CoCu2 [P-3m1] was studied in DFT (PBE), where its magnetic moment per atom equals 0.5 Bohr magnetons per atom.
Within DFT (PBEsol), Ni$_2$Co$_3$Al$_3$ [P4mm, #99] is found to have a volume per atom of 12 Å³ per atom.
Within DFT-LDA, ordered Mg$_{0.2}$Zn$_{0.8}$O [R3m, #160] ((0001)-plane biaxial strain: -1.5%) is found to have a computed E$_g$ of 0.9 eV. In the lab, Mg0.2Zn0.8O (wurtzite, P63mc) shows a band gap of 3.58 eV (film, 300 K, UV-Vis transmittance and reflectance).
CdSn3Mg2O6 [P4mm] was studied in DFT-LDA, where its hole effective mass m$_h$* harmonically averaged over directions equals 1.227 m0.
Within HSEsol, a two-dimensional crystal of CaCdCl$_4$ is found to have a computed E$_g$ of 5.6 eV.
Within r2SCAN+SOC, C15 Be$_2$Ta is found to have a volume per atom of 11 Å³ per atom.
Within DFT-LDA, ZrSi3C2Ge2 [P3m1] (remark: doubtful: it includes the strain energy of another functional's geometry) is found to have a formation energy of 0.1 eV atom⁻¹.
Within MACE-MPA-0 (machine-learned potential), rhombohedral Bi [R$\bar{3}$m, #166] is found to have a volume per atom of 37 Å³ per atom. Experiment gives it a volume of 35.38 Å³/atom (diffraction).
Within DFT (PBE), SnSi$_6$C$_7$ [I$\bar{4}$m2, #119] ((001)-plane biaxial strain: +2%) is found to have a hole effective mass m$_h$* harmonically averaged over directions of 0.600 m0, a total energy per atom referenced to zero strain of 10.33 meV atom⁻¹ and a ⟨σ$_∥$⟩ (tension positive) of 7.239 GPa.
Mn$_2$AlSb [P2$_1$, #4] was studied in PET-OMat-S (machine-learned potential), where its volume per atom equals 16 Å³ per atom.
Within PBE+D3(BJ), ordered W$_{0.5}$Mo$_{0.5}$Se$_{0.75}$Te$_{1.25}$ [Pm, #6] (strained +1.12% in shear between [100] and [010]) is found to have an average nearest-neighbor distance of 2.655 angstrom, a min. Mo–1NN distance of 2.518 angstrom and a d$_{max}$ from Mo to its first coordination shell of 2.849 angstrom.
Within r2SCAN meta-GGA, Zn2STe [R3m] (+2.25% uniaxial strain along [0001]) is found to have a total energy per atom referenced to zero strain of 3.500 meV atom⁻¹ and a σ$_{uniaxial}$ (tensile > 0) of 2.296 GPa.
Within DFT (PBE), ordered Ta$_{0.5}$Nb$_{1.5}$AsBi [Cm, #8] is found to have a density of 10.46 g/cc, an average nearest-neighbor distance of 2.687 angstrom, a lattice parameter along the a axis of 12.58 angstrom, a b of 3.637 angstrom, a c of 7.427 angstrom and a conventional unit cell angle β of 106.2 deg.
Within rev-vdW-DF2, PbSi3C3Sn [P3m1] (remark: doubtful) is found to have a density of electronic states g(E) within roughly 0.4 eV on either side of the Fermi level of 0.205 states/eV per atom.
Within rev-vdW-DF2, NbSn$_3$Se$_8$ [P$\bar{6}$m2, #187] (remark: doubtful: it includes the strain energy of another functional's geometry) is found to have a formation energy of -0.2 eV atom⁻¹.
Within PET-OMat-S (machine-learned potential), rock-salt HfB [Fm-3m] is found to have a Hill shear modulus of 89.56 GPa, an E$_{VRH}$ of 221.8 GPa, a c$_{11}$ of 353.6 GPa, a c$_{12}$ of 34.92 GPa, a c$_{44}$ of 59.67 GPa and a ν$_H$ of 0.238.
Within DFT (PBE), L12 Ni$_3$Fe ((001)-plane biaxial strain: +2.4%) is found to have a computed E$_g$ of 0.0 eV.
Within DFT (PBE), ordered Li$_{0.8}$Na$_{0.2}$F [I4/mmm, #139] (in the Li$_4$AgF$_5$ lattice) is found to have a computed min. direct gap of 6.906 eV.
Within PBE+U, In6Mn2PtO8 [Fm-3m] is found to have a formation energy of -1.6 eV atom⁻¹.
Within Tersoff (force field), alpha-cristobalite SiO$_2$ is found to have a volume per atom of 15 Å³ per atom. As measured, it has a volume of 14.40 Å³/atom (338 K, diffraction).
O3-LiCoO2 (uniaxial [0001] strain of +1.5%, laterally clamped) was studied in PET-OMAD-S (machine-learned potential), where its lowest zone-center optical phonon frequency (negative if imaginary) equals 226.8 cm-1.
Within DFT (PBE), ordered TmMnGe$_{1.5}$Si$_{0.5}$ [Immm, #71] is found to have a formation energy of -0.4 eV atom⁻¹.
Within PBE+U, Sr$_5$Co$_2$CrO$_{10}$ [Cm, #8] is found to have a formation energy of -2.5 eV atom⁻¹.
Al2SeS [R3m] was studied in PBE+D3(BJ), where its hole effective mass m$_h$* harmonically averaged over directions equals 0.512 m0.